Calculated properties

Measurements on ZrCr2 (Fd-3m) find a volume of 15.65 Å³/atom (diffraction). r²SCAN gives C15 ZrCr2 an average volume per atom of 15.0 Å3/atom.

SevenNet-l3i5 (machine-learned potential) predicts that MgIn2HfO6 (R3) (-3% uniaxial strain along [11-20]) has an average volume per atom of 12.4 Å3/atom.

GGA-PBEsol predicts that PtSi2 (Fm-3m) has an average volume per atom of 15.9 Å3/atom.

In experiments on NaNbO3 (Pbcm), the volume is 11.88 Å³/atom (diffraction). r²SCAN gives sodium niobate (P4mm) an average volume per atom of 12.5 Å3/atom.